{"compound": "Cu4AlSi", "space_group": "P-6m2", "method": "r²SCAN+rVV10", "remark": "doubtful: it includes the strain energy of another functional's geometry", "enthalpy of formation [eV per atom]": -0.01}
{"compound": "Cd4GeS3Te2", "space_group": "I4mm, #107", "method": "TPSS", "remark": "doubtful: it includes the strain energy of another functional's geometry", "enthalpy of formation [eV per atom]": -0.32}
{"compound": "SnCuAg2", "space_group": "Pmm2, #25", "method": "MACE-MPA-0 (machine-learned potential)", "enthalpy of formation [eV per atom]": 0.05}
{"compound": "Cd4SSeTe2", "space_group": "Pmm2", "method": "DFT (PBEsol)", "remark": "doubtful: it includes the strain energy of another functional's geometry", "enthalpy of formation [eV per atom]": -0.34}
{"compound": "Ga3BIn", "space_group": "Pm-3m, #221", "method": "DFT (PBEsol)", "enthalpy of formation [eV per atom]": 0.38}
{"compound": "In2TaScAs2", "space_group": "F222, #22", "method": "DFT (LDA)", "enthalpy of formation [eV per atom]": -0.25}
{"compound": "Hf2CaSrO6", "space_group": "P4/mmm, #123", "method": "DFT (PBE)", "remark": "doubtful: it includes the strain energy of another functional's geometry", "enthalpy of formation [eV per atom]": -3.31}
{"compound": "4H-SiC", "system": "started as P63mc (form 1)", "method": "DFT (PBEsol)", "remark": "doubtful: it includes the strain energy of another functional's geometry", "enthalpy of formation [eV per atom]": -0.27, "measured": "formation enthalpy -66.6 kJ/mol (4H)"}
{"compound": "HfSiO4", "space_group": "I4_1md, #109", "method": "DFT (PBEsol)", "enthalpy of formation [eV per atom]": -3.07, "measured": "HfSiO4 (I41/amd): formation enthalpy -2050 kJ/mol (powder, 298 K, drop solution calorimetry)"}
{"compound": "MgPbSSe", "space_group": "P6_3mc, #186", "method": "rev-vdW-DF2", "enthalpy of formation [eV per atom]": -0.92}
{"compound": "Pb5S2Se2Te", "space_group": "I-4m2", "method": "SevenNet-l3i5 (machine-learned potential)", "enthalpy of formation [eV per atom]": -0.35}
{"compound": "In6N5P", "space_group": "P3m1, #156", "method": "AM05", "remark": "doubtful: it includes the strain energy of another functional's geometry", "enthalpy of formation [eV per atom]": -0.02}
{"compound": "PtNi7", "space_group": "C2/m", "method": "DFT (PBEsol)", "enthalpy of formation [eV per atom]": -0.02}
{"compound": "ZrGe3O8", "space_group": "P2/m", "method": "SevenNet-0 (machine-learned potential)", "enthalpy of formation [eV per atom]": -2.03}
{"compound": "AlInN2", "space_group": "P3m1, #156", "method": "PET-OMat-S+D3(BJ) (machine-learned potential)", "enthalpy of formation [eV per atom]": -0.68}
{"compound": "SnGeSb4Te8", "system": "sheet", "method": "DFT (PBEsol)", "remark": "doubtful: it includes the strain energy of another functional's geometry", "enthalpy of formation [eV per atom]": -0.10}
{"compound": "BP", "space_group": "P-6m2, #187", "system": "started as WC type", "method": "PBE+D3(BJ)", "enthalpy of formation [eV per atom]": 0.79, "measured": "BP (phase not stated): formation enthalpy -27.6 kcal/mol (298 K, crystalline, fluorine bomb calorimetry)"}
{"compound": "InAlAsBi", "space_group": "P3m1, #156", "method": "optB88-vdW", "enthalpy of formation [eV per atom]": -0.14}
{"compound": "rutile-type WO2", "method": "DFT (PBE)", "enthalpy of formation [eV per atom]": -1.85, "measured": "WO2 (P21/c): formation enthalpy -589.6 kJ/mol (298 K, Kubaschewski thermochemical tables)"}
{"compound": "MgFe3B2", "space_group": "P6422", "method": "DFT (PBE)", "enthalpy of formation [eV per atom]": -0.24}
{"compound": "Ti3SiC4", "space_group": "P-43m", "method": "SevenNet-l3i5 (machine-learned potential)", "enthalpy of formation [eV per atom]": -0.13}
{"compound": "PaN", "space_group": "P6_3/mmc, #194", "method": "revTPSS", "enthalpy of formation [eV per atom]": -1.20}
{"compound": "MoSnSe2S2", "space_group": "P3m1, #156", "method": "PBE+D3(BJ)", "enthalpy of formation [eV per atom]": -0.40}
{"compound": "V2ZrN3", "space_group": "I4/mmm, #139", "method": "AM05", "remark": "doubtful: it includes the strain energy of another functional's geometry", "enthalpy of formation [eV per atom]": -1.23}